Simulation summary

Within GFN1-xTB (tight binding), rhombohedral Ag3CuCl2Br2 [R-3m, No. 166] is found to have a lowest optical phonon at the zone centre (negative if imaginary) of 39.20 cm⁻¹.
Measurements on LiNbO3 (R3c) at ambient pressure find a volume of 10.62 Å³/atom (diffraction). ferroelectric LiNbO3 [R3c] (at 1.5 GPa) was studied in SevenNet-0+D3(BJ) (machine-learned potential), where its volume equals 10.6 Å³/atom.
Nb2N3 [P-3m1] was studied in r2SCAN, where its density of states within about 0.2 eV of the Fermi level equals 0.367 states/eV per atom.
hexagonal TaW2MoS8 [P-6m2, No. 187] was studied in PBE (remark: doubtful: it includes the strain energy of another functional's geometry), where its formation energy equals -0.95 eV/atom.
Experimentally, WSnO4 (Pnna) has a = 5.627, b = 11.649, c = 4.997 Å (diffraction, on the paper's own axes). Within r2SCAN, orthorhombic WSnO4 [Pnna, No. 52] (-1.2% (010) biaxial strain) is found to have a lattice constant a of 5.548 Å, a lattice constant b of 11.84 Å, a lattice constant c of 4.952 Å, a density of 7.485 g/cm³, a mean distance to the nearest neighbour of 1.907 Å and a shortest distance from Sn to its first shell of neighbours of 2.179 Å.
Within PBE, Li4Co3Ge [R32] is found to have a lattice constant a of 7.115 Å and a lattice constant c of 14.48 Å.
Within PBEsol, monoclinic TaSi5Ge6 [C2, No. 5] is found to have a volume of 22.0 Å³/atom.
Within PBEsol, rhombohedral Co2Ni2Cu [R-3m, No. 166] (-3% (0001) biaxial strain) is found to have a lattice constant a of 2.379 Å, a lattice constant c of 30.96 Å, a density of 9.808 g/cm³, a mean distance to the nearest neighbour of 2.379 Å, a shortest distance from Ni to its first shell of neighbours of 2.379 Å and a longest distance from Ni to its first shell of neighbours of 2.476 Å.
Ga5AlN6 [R3] (-1.6% biaxial strain in the (0001) plane) was studied in LDA, where its electron effective mass equals 0.21 m_e.
tetragonal Sn2TeS [P4/mmm, No. 123] was studied in SCAN, where its calculated band gap equals 0.00 eV.
Within PBEsol, orthorhombic Mn3AuZn2 [Cmmm, No. 65] (uniaxial [001] strain of +1.6%) is found to have a longest distance from Au to its first shell of neighbours of 2.727 Å and a mean transverse strain of -0.793 %.
Within PBE, orthorhombic FeNiB2 [Pmn2_1, No. 31] (under biaxial strain of +2.4% in the (001) plane, other dimensions fixed) is found to have an energy relative to the unstrained cell of 16.93 meV/atom and a mean in-plane stress, positive in tension of 13.53 GPa.
trigonal CdZnS2 [P3m1, No. 156] (-2.4% (10-10) biaxial strain) was studied in revPBE, where its hole mass (harmonic mean over directions) equals 0.520 m_e, its energy relative to the unstrained cell equals 7.991 meV/atom and its mean in-plane stress, positive in tension equals -2.248 GPa.
hexagonal AlLi [P-6m2, No. 187] was studied in PBEsol (remark: without LO-TO splitting), where its highest zone-center phonon equals 407 cm-1.
orthorhombic Ag8S [Immm, No. 71] (relaxed from Immm) was studied in PBEsol, where its volume equals 18.4 Å³/atom.
Within optB88-vdW, NbSSe [R3m] is found to have a formation energy of -1.07 eV/atom.
A sheet of WMoSe4 was studied in PBEsol, where its ionization potential equals 5.28 eV.
Within r2SCAN, orthorhombic NbWMo2 [Cmm2, No. 35] ([100] axis strained by +3%, remaining dimensions unchanged) is found to have a density of states within about 0.2 eV of the Fermi level of 0.467 states/eV per atom and a mean Fermi velocity of 6.930 10⁵ m/s.
KLaPbNbO6 [F-43m] (at 2.5 GPa) was studied in PET-OMat-S (machine-learned potential), where its volume equals 15.0 Å³/atom.
Within LDA, rhombohedral Ag2Cu2Al [R3m, No. 160] (remark: doubtful: the k-mesh, or the interpolation on it, may be too coarse) is found to have a density of states within about 0.2 eV of the Fermi level of 0.273 states/eV per atom.
In experiments on NiTi (Pm-3m), the formation enthalpy is -0.345 eV/atom (CsCl type, 298 K). B2 NiTi was studied in PBEsol, where its formation energy equals -0.37 eV/atom.
Within EAM (force field), trigonal WMo2 [P-3m1, No. 164] (+1% (0001) biaxial strain) is found to have an energy relative to the unstrained cell of 4.740 meV/atom and a mean in-plane stress, positive in tension of 4.798 GPa.
Ti2WGe6 [C222] (+1.5% biaxial strain in the (001) plane) was studied in LDA, where its density of states within about 0.2 eV of the Fermi level equals 0.327 states/eV per atom.
Zr2NiZnGe2 [Immm] (-2.4% biaxial strain in the (010) plane) was studied in PBE, where its volume equals 16.3 Å³/atom.